DFT results

theta-Ni2Si in P63/mmc / DFT-LDA / mean density of states in a window of roughly ±0.2 eV centred on EF 0.535 states/eV per atom
O₄SnTe in Cmmm, No. 65 / r²SCAN+rVV10 / me* 0.43 m_e
Sr2RuTaO6 in P4/mmm / GGA-PBE / total magnetic moment per atom 0.09 μ_B/atom
α-PbO2-type O₂Ti, under uniaxial strain of +1.6% in the [001] direction, other dimensions fixed / MACE-MPA-0 (machine-learned potential) / strain energy Es 2.780 meV per atom / longitudinal stress in uniaxial tension (+) or compression (−) 5.232 GPa
NiAs-type MoN / GGA-PBE / lowest optical phonon frequency at Γ (imaginary shown as negative) 126.9 1/cm
Ga₃N₄Sb in Cm, No. 8 / MACE-MPA-0 (machine-learned potential) / lowest optical phonon frequency at Γ (imaginary shown as negative) 61.00 1/cm
S₃SeTi₂ in P3m1, No. 156 / DFT-LDA / formation enthalpy -1.39 eV/atom
cubic BaO₃Ti, starting from the Pm-3m structure / DFT-LDA / calculated smallest direct gap 1.861 eV [observed: band gap 3.41 eV (thermal gap from high-temperature equilibrium conductivity (above 600 C), conductivity minimum vs PO2)]
Hf₂S₂Se₄Ta, two-dimensional crystal, +1.5% in-plane biaxial strain / GGA-PBE / mean density of states in a window of roughly ±0.2 eV centred on EF 0.329 states/eV per atom
Cd₂MgS₅Zn₂ in R3m, No. 160 / HSE06+D3(BJ)-ATM / calculated bandgap 2.60 eV
cubic CaO₃Zr in Pm3̄m, No. 221 / GGA-PBE / D_calc 4.202 g cm⁻³ / ⟨dNN⟩ 2.240 Å / unit-cell parameter a 4.138 Å / avg. NN distance at the Ca site (12 neighbors) 2.926 Å [observed: a = 4.02 Å (diffraction); CaO3Zr (perovskite type, Pnma): density 4.621 g/cm³ (X-ray cell volume)]
CuFe₈Ni₃ in P3̄m1, No. 164 / AM05 / total magnetic moment per atom 1.82 μ_B/atom
CdGe₂O₆Zn in R3, No. 146 / GGA-PBEsol / lowest optical phonon frequency at Γ (imaginary shown as negative) 109.3 1/cm / relative permittivity εr (electronic contribution, averaged over directions) 4.570 / static refractive index n(0) averaged over directions 2.138 / refractive index difference ne − no -0.025
HfS₄V in C2/m, No. 12 / LDA (VWN) / total magnetic moment per atom 0.16 μ_B/atom
C₈Si₇Sn in Pm, No. 6 / GGA-PBEsol / me* 0.35 m_e
AgCoCuTi in P4mm, No. 99 / DFT-LDA / mean density of states in a window of roughly ±0.2 eV centred on EF 0.879 states/eV per atom
HgPbTe₂ in R3̄m, No. 166 / DFT-LDA / mean density of states in a window of roughly ±0.2 eV centred on EF 0.373 states/eV per atom / avg. Fermi velocity vF 6.559 10⁵ m/s
MoNbN2 in P-6m2 / PET-MAD-S 1.6 (machine-learned potential) / V/N 10.4 Å³/atom
Li₈O₆Ta in R3̄, No. 148 / PET-OMat-S (machine-learned potential) / bulk modulus B0 101 GPa
In2B2N3As in Cm, at 7.5 GPa / GGA-PBE / V/N 12.3 Å³/atom
Bi₂NiO₆Sn in R3, No. 146 / MACE-MPA-0 (machine-learned potential) / elastic constant C44 49.63 GPa / Poisson's ratio (Voigt–Reuss–Hill average) 0.298 / longitudinal wave velocity of the polycrystalline aggregate 4.437 km s⁻¹ / speed of sound (shear waves, polycrystal) 2.378 km s⁻¹ / elastic Debye temperature θD 331.9 K
AlGa₂In₃N₆ in Cm, No. 8 / HSE03 / calculated smallest direct gap 1.601 eV
Fe₂IrNi₃Pd₂ in Pmm2, No. 25 / PET-OMat-S (machine-learned potential) / formation enthalpy -0.01 eV/atom
MoO₆Re in P4/mmm, No. 123, uniaxial [100] strain of +2% / GGA-PBEsol / c 7.531 Å / D_calc 5.777 g cm⁻³ / ⟨dNN⟩ 1.877 Å / minimum first-shell distance around Mo 1.879 Å / longest Mo bond length in the first coordination shell 1.920 Å / mean ε_trans -0.143 %